With PET-MAD-S 1.6+D3(BJ) (machine-learned potential), we obtain for Janus SnSSe (+0.75% biaxial strain in the (0001) plane) a lowest optical phonon at the zone centre (negative if imaginary) of 141.0 cm⁻¹.
With PET-MAD-S 1.6 (machine-learned potential), we obtain for rock-salt lanthanum arsenide a volume of 29.1 Å³ per atom. In experiments on LaAs (Fm-3m), the volume is 28.72 Å³/atom (diffraction).